Measurements on unstrained Rb2WCl6 (K2PtCl6 type, Fm-3m) find a = 10 Å (X-ray powder diffraction).
Q: What does GGA-PBEsol give for K2PtCl6-type Rb₂WCl₆ (under biaxial strain of -3% in the (111) plane)?
A: The cell length a is 9.684 Å, the crystallographic density Dx is 4.157 g/cm^3, the mean nearest-neighbour distance is 2.580 Å, the d_min(Cl–first shell) is 2.355 Å, the longest center-to-vertex distance in the Cl coordination polyhedron is 2.355 Å and the lattice strain perpendicular to the (111) planes is 1.893 %.

Measurements on SnO2 (rutile, P42/mnm) find a formation enthalpy of -138.8 kcal/mol.
Task: estimate the GGA-PBE result for fluorite-type tin(IV) oxide.
Answer: E_f -1.39 eV/atom

Q: What does GGA-PBE give for NaCrP₂S₇ (C2, monoclinic)?
A: The E_f is -0.50 eV/atom.

Q: What does rev-vdW-DF2 give for ordered Hf₀.₅Ti₀.₅S₂ (P3̄m1, trigonal) (under biaxial strain of -2% in the (0001) plane)?
A: The volume is 19.8 Å3/atom.

Task: estimate the r²SCAN result for Hg5Se2Te3 (Cm) (on the lattice of Cd5Se2Te3).
Answer: mean nearest-neighbour distance 2.728 Å and avg. NN distance at the Hg site (4 neighbors) 2.768 Å

Q: What does PET-MAD-S 1.6 (machine-learned potential) give for ordered Sn₀.₂₅Ge₀.₅Si₀.₂₅ (Cm, monoclinic) (ordering with Cm symmetry, 50% of pairs unlike)?
A: The energy measured from that of the Cm ordering with an unlike-pair fraction of 62% is 12.04 meV atom⁻¹.

Task: estimate the PBE0@PBE result for NaPdPSe₄ (I4/mcm, tetragonal) (under biaxial strain of -0.5% in the (100) plane).
Answer: calculated lowest direct bandgap 2.788 eV

Q: What does SevenNet-0+D3(BJ) (machine-learned potential) give for Li₂AgCl₃ (C2/m, monoclinic)?
A: The Hill-averaged shear modulus GH is 16.13 GPa, the Hill-averaged Young's modulus is 43.25 GPa, the Poisson's ratio (Voigt–Reuss–Hill average) is 0.341, the speed of sound (longitudinal, polycrystalline) is 4.359 km s⁻¹, the transverse sound velocity vt of the polycrystalline aggregate is 2.141 km s⁻¹ and the θD^el is 273.4 K.

Q: What does SevenNet-0 (machine-learned potential) give for BaSrRu2O6 (P4/mmm) (remark: without LO-TO splitting)?
A: The ω_max(Γ) is 548 1/cm.

Task: estimate the optB88-vdW result for rutile ruthenia ([001] axis strained uniaxially by +0.5%).
Answer: lowest ω_opt(Γ) (< 0 if imaginary) 164.4 1/cm

Q: What does r2SCAN+rVV10 give for ordered WS₀.₅Se₁.₅ (P3m1, trigonal)?
A: The volume is 20.0 Å3/atom.

Q: What does GW (G0W0 from PBE) give for YScCl₆ (R3, rhombohedral)?
A: The calculated lowest direct bandgap is 7.152 eV.

Q: What does MACE-MPA-0 (machine-learned potential) give for TiNb3Co8 (P-4m2)?
A: The Hill-averaged shear modulus GH is 67.91 GPa, the Hill-averaged Young's modulus is 184.5 GPa, the single-crystal elastic constant C11 is 312.3 GPa, the single-crystal elastic constant C12 is 160.9 GPa, the single-crystal elastic constant C13 is 178.1 GPa and the single-crystal elastic constant C33 is 296.7 GPa.

Task: estimate the GGA-PBEsol result for Pt₃Ge (C2/m, monoclinic) (pressure: 6 GPa).
Answer: volume 14.7 Å3/atom

Q: What does GGA-PBEsol give for AuCu₅I₆ (P3m1, trigonal)?
A: The volume is 27.6 Å3/atom.

Q: What does GGA-PBEsol give for Hf9W4S (P63/mmc) (+2% biaxial strain in the (0001) plane)?
A: The density of states within about 0.4 eV of the Fermi energy is 0.835 states/eV per atom, the ΔE vs. the undeformed cell is 10.85 meV atom⁻¹ and the mean biaxial stress (tension positive) is 4.524 GPa.

Task: estimate the r2SCAN+rVV10 result for In7GaTeSe7 (P3m1) (+1.5% shear strain between [11-20] and [1-100]).
Answer: calculated energy gap 0.44 eV

Q: What does GGA-PBEsol give for RuNiGeSi (Pmn2₁, orthorhombic) ([100] axis strained uniaxially by -2%)?
A: The volume is 13.1 Å3/atom.

Q: What does GGA-PBEsol give for Ge2ZrTiO6 (I4mm)?
A: The E_f is -2.27 eV/atom.

Q: What does GGA-PBE give for ordered Al₀.₅In₁.₅O₃ (R3, rhombohedral) (-3% biaxial strain in (101̄0), no Poisson relaxation)?
A: The mean nearest-neighbour distance is 1.970 Å, the d_min(In–first shell) is 2.081 Å and the longest center-to-vertex distance in the In coordination polyhedron is 2.289 Å.

Task: estimate the SCAN result for CuPt-ordered InP₀.₅As₀.₅ (R3m, rhombohedral) ([0001] axis strained uniaxially by +0.5%).
Answer: volume 26.8 Å3/atom

Measurements on BaMg2Bi2 (P-3m1) find a volume of 33.63 Å³/atom (diffraction).
Q: What does GGA-PBE give for BaMg₂Bi₂ (P3̄m1, trigonal) (remark: doubtful: the cell isn't fully relaxed)?
A: The volume is 36.1 Å3/atom.

Q: What does r²SCAN give for LaPt₅ (P6/mmm, hexagonal) (uniaxial strain ∥ [11̄00]: +1.6%, transverse dimensions constant)?
A: The mean nearest-neighbour distance is 2.781 Å, the d_min(Pt–first shell) is 2.708 Å and the longest center-to-vertex distance in the Pt coordination polyhedron is 2.743 Å.

Q: What does r2SCAN+D3(BJ) give for TaSTe (R3m, rhombohedral) (at the lattice parameters of ReSTe)?
A: The density of states within about 0.2 eV of the Fermi energy is 1.474 states/eV per atom and the Fermi velocity averaged over the Fermi surface is 1.702 10⁵ m/s.

Task: estimate the GGA-PBEsol result for AlGaB2N4 (Amm2) (-2% uniaxial strain along [001]).
Answer: hole effective mass (harmonic mean over directions) 0.621 m0, ΔE vs. the undeformed cell 4.198 meV atom⁻¹ and uniaxial normal stress (compression negative) -7.907 GPa

Q: What does GGA-PBE give for Pb₃ZrTi₂O₉ (Pm, monoclinic) (remark: doubtful)?
A: The hole effective mass (harmonic mean over directions) is 0.563 m0.

Task: estimate the HSE result for Cu₃NbSe₂S₂ (Cmm2, orthorhombic) (under biaxial strain of +0.5% in the (001) plane).
Answer: calculated lowest direct bandgap 2.875 eV

Measurements on unstrained Co2MnGa (Fm-3m) find a saturation moment per atom of 1.018 μB (single crystal, 5 K, SQUID magnetometry).
Q: What does GGA-PBEsol give for L21 Co₂MnGa ([110] axis strained uniaxially by +4.5%)?
A: The net magnetization is 1.02 μB/atom.

Q: What does rVV10 give for NiPS₃ (nickel hexathiohypodiphosphate) (C2/m, monoclinic) (under biaxial strain of -0.75% in the (001) plane)?
A: The lowest ω_opt(Γ) (< 0 if imaginary) is 108.0 1/cm.

Task: estimate the GGA-PBEsol result for PbSrZr2O6 (Fm-3m).
Answer: calculated lowest direct bandgap 3.088 eV

Q: What does GGA-PBE give for TaSiC₂ (P3m1, trigonal) (ordering with P3m1 symmetry, 38% of pairs unlike)?
A: The volume is 12.4 Å3/atom.

Task: estimate the PBE+D3(BJ) result for NiCdO₄ (Amm2, orthorhombic).
Answer: longest center-to-vertex distance in the O coordination polyhedron 2.511 Å